Calculated properties

Crystal & Space group & System & experiment & Theory & V/N [A^3/atom] \\
\hline
intermetallic Ta4Mo3 & P6/mmm & - & - & HSE06 & 17.3 \\
ilmenite CdSnO3 & R-3 & - & - & PBEsol & 13.1 \\
intermetallic TaIr3Ga2 & P4/mmm & at a pressure of 5 GPa & - & HSE06 & 14.1 \\
Mo3GaC2 & P63/mmc & - & - & PBEsol & 12.2 \\
CO2 phase I & - & at a pressure of 3 GPa & CO2 (Pa-3) at ambient pressure: volume 14.82 Å³/atom (150 K, diffraction) & r²SCAN+D3(BJ) & 11.8 \\
intermetallic TiBi & P63/mmc & initial space group P63/mmc & - & OFR2 & 23.0 \\
In2Ga2N3As & Pm & - & - & PBEsol & 17.8 \\
intermetallic Fe3Ni5 & P4/mmm & at a pressure of 6 GPa & - & SevenNet-l3i5 (machine-learned potential) & 11.0 \\